1. IrHf<sub>3</sub> [#223]: SOGGA V/N 18 Å3/atom
2. SnCdAs<sub>2</sub> [#38]: PET-OMAD-S (machine-learned potential) V/N 28 Å3/atom
3. AuMo<sub>2</sub> [#139], at 5 GPa: PET-OMAD-S (machine-learned potential) V/N 15 Å3/atom
4. Nb: HISS V/N 18 Å3/atom [expt.: volume = 18.56 Å³/atom (diffraction)]
5. Zn<sub>4</sub>SnSe<sub>5</sub> [#139], at 5 GPa: PET-MAD-S 1.6 (machine-learned potential) V/N 19 Å3/atom
6. K2CuCl3 [I4/mmm]: DFT-PBEsol V/N 26 Å3/atom
7. O3-CrLiO<sub>2</sub>, +1.6% uniaxial deformation along [0001]: rigid-ion Morse (force field) (remark: not the ground state) V/N 9 Å3/atom [expt.: unstrained CrLiO2 (R-3m): volume = 8.76 Å³/atom (diffraction)]
8. ZnAl<sub>5</sub>Y<sub>4</sub> [#38], +1% uniaxial deformation along [100]: DFT (r2SCAN) V/N 22 Å3/atom
9. Zr<sub>2</sub>TiN [#71]: DFT-PBEsol V/N 16 Å3/atom
10. AuSrO<sub>2</sub> [#65]: GAM V/N 17 Å3/atom
11. InAg<sub>2</sub>AsS<sub>4</sub> [#5]: DFT (r2SCAN) V/N 25 Å3/atom
12. HgAg<sub>2</sub>GeSe<sub>2</sub>Te<sub>2</sub> [#5]: PET-OMAD-S (machine-learned potential) V/N 29 Å3/atom
13. IrNaS<sub>2</sub> [#164]: DFT (LDA) V/N 17 Å3/atom
14. SnCu<sub>4</sub>Pt<sub>3</sub> [#12]: DFT-PBEsol V/N 14 Å3/atom
15. CoRhScSi<sub>2</sub> [#5], +1% uniaxial deformation along [100]: DFT-PBEsol V/N 14 Å3/atom
16. BiPd<sub>2</sub>Te [#187]: OFR2 V/N 22 Å3/atom
17. C<sub>6</sub>N<sub>12</sub>O<sub>16</sub> [#14], at 1 GPa: PET-OMAD-S+D3(BJ) (machine-learned potential) V/N 11 Å3/atom [expt.: C6N12O16 (P21/c) at ambient pressure: volume = 12.14 Å³/atom (298 K, diffraction)]
18. Ti4CoO8 [C2/m]: DFT (r2SCAN) V/N 11 Å3/atom
19. Mg<sub>3</sub>SeTe<sub>2</sub> [#164]: DFT (r2SCAN) V/N 24 Å3/atom
20. Al<sub>6</sub>Pt<sub>5</sub> [#71]: BEEF-vdW V/N 16 Å3/atom
21. GeF<sub>4</sub> [#217], at 1 GPa: CHGNet 0.3.0+D3(BJ) (machine-learned potential) V/N 15 Å3/atom [expt.: GeF4 (I-43m) at ambient pressure: volume = 16.50 Å³/atom (diffraction)]
22. Ni<sub>6</sub>FeW [#123], at 2.5 GPa: DFT-PBEsol V/N 11 Å3/atom
23. CdCoFe<sub>14</sub> [#65], biaxially strained by +2.4% in the (001) plane: DFT-PBEsol V/N 12 Å3/atom
24. chalcopyrite GaCuS<sub>2</sub>, +0.75% uniaxial deformation along [100]: hybrid DFT (HSE06) V/N 19 Å3/atom [expt.: unstrained GaCuS2 (I-42d): volume = 18.75 Å³/atom (diffraction)]
25. Ni<sub>2</sub>Co<sub>4</sub>WMo [#65], biaxially strained by -1.2% in the (010) plane: r2SCAN+rVV10 V/N 11 Å3/atom
26. Cu2Ge2SSe3 [Cmmm]: DFT (r2SCAN) V/N 18 Å3/atom
27. SnMn<sub>3</sub> [#194], at 6 GPa: rVV10 V/N 14 Å3/atom
28. Sn<sub>2</sub>SrBa<sub>2</sub>O<sub>7</sub> [#139], at 10 GPa: PET-OMAD-S (machine-learned potential) V/N 14 Å3/atom
29. Rh, +1.2% uniaxial deformation along [111]: hybrid DFT (HSE06) V/N 14 Å3/atom [expt.: unstrained Rh (Fm-3m): volume = 13.75 Å³/atom (diffraction)]
30. PdGe<sub>2</sub> [#64], +3% uniaxial deformation along [001]: DFT (r2SCAN) V/N 18 Å3/atom
31. FeLiO<sub>2</sub> [#141]: DFT-PBEsol V/N 8 Å3/atom
32. AlB<sub>2</sub> [#191]: DFT (LDA) V/N 8 Å3/atom